Computed values

According to DFT (PBE), monoclinic Sr2Fe2Al (C2) has a net magnetization of 0.0 μB/atom.
According to r2SCAN meta-GGA, trigonal TiNbCrN3 (P3m1) has a net magnetization of 0.4 μB/atom.
According to DFT (PBE), cubic Mn4Ga6Al7Ge4 (F-43m) has a net magnetization of 0.1 μB/atom.
According to DFT (PBE), HfRu3 (Pm-3m) (remark: doubtful) has a net magnetization of 0.0 μB/atom.
According to PW91, cubic NiFe (Pm-3m) has a net magnetization of 1.8 μB/atom. Experiment gives Fe0.5Ni0.5 (alloy, Fm-3m) a saturation moment per atom of 1.65 μB (magnetisation).
At the DFT (PBE) level, orthorhombic Fe4Co3Pt (Cmmm) (-2% uniaxial strain along [010]) shows a net magnetization of 2.1 μB/atom.
According to DFT (PBE), MnMoN2 (P-6m2) (on the lattice of WMoN2) has a net magnetization of 0.9 μB/atom.
At the DFT (PBEsol) level, monoclinic NbV3O8 (P2/m) shows a net magnetization of 0.3 μB/atom.
At the PBE+U level, rhombohedral Cs2TlVF6 (R-3m) shows a net magnetization of 0.2 μB/atom.
According to r2SCAN meta-GGA, tetragonal Ca3NiTaO7 (I4mm) has a net magnetization of 0.1 μB/atom.
At the DFT (PBEsol) level, trigonal LaTiO3 (lanthanum titanium trioxide) (P3m1) shows a net magnetization of 0.2 μB/atom. In the lab, LaTiO3 (phase not stated) shows a saturation moment per atom of 0.0014 μB (polycrystal, 4.2 K, weak ferromagnet, approximate value).
According to HSE03, a free-standing 2D crystal of VSnS4 (remark: doubtful: the run may have ended in a false, metastable or unconverged electronic or spin state) has a net magnetization of 0.2 μB/atom.
At the DFT-LDA level, orthorhombic WCr3O12 (Pmm2) (on the lattice of WRe3O12) shows a net magnetization of 0.0 μB/atom.
According to DFT (PBEsol), tetragonal ZnMn2O4 (zinc manganese oxide) (I41/amd) (-2.4% uniaxial strain along [001]) (remark: not the ground state) has a net magnetization of 1.1 μB/atom.
At the DFT (PBEsol) level, tetragonal FePd6Au (P4/mmm) (+1.5% biaxial strain in the (110) plane) shows a net magnetization of 0.6 μB/atom.
According to DFT (PBEsol), cubic GdMn2 (F-43m) (remark: not the ground state) has a net magnetization of 0.8 μB/atom. Experimentally, GdMn2 (Fd-3m) has a saturation moment per atom of 0.933 μB (0 K).
At the DFT-LDA level, hexagonal Ti2Ag (P63/mmc) shows a net magnetization of 0.0 μB/atom.
According to rVV10+U, trigonal Sr2PbMnO6 (P-3m1) (remark: not the ground state) has a net magnetization of 0.3 μB/atom.
At the DFT (PBEsol) level, cubic GdAg3B (Pm-3m) shows a net magnetization of 1.4 μB/atom.
According to DFT (PBE), orthorhombic Li4MoFe3P4 (Amm2) has a net magnetization of 0.2 μB/atom.
At the r2SCAN meta-GGA level, Cu3Au-type MnPd3 shows a net magnetization of 1.2 μB/atom.
At the DFT (PBEsol) level, tetragonal PtFe3 (P4/mmm) (on the lattice of MnFe3) shows a net magnetization of 1.7 μB/atom. Experiment gives unstrained PtFe3 (Cu3Au (L1_2) type, ordered, Pm-3m) a saturation moment per atom of 2.2 μB (extrapolated to 0 K, magnetization).
At the DFT (PBE) level, tetragonal VNbO4 (I-4m2) shows a net magnetization of 0.3 μB/atom.
According to DFT-LDA, monoclinic H2CoO2 (Cm) has a net magnetization of 0.6 μB/atom.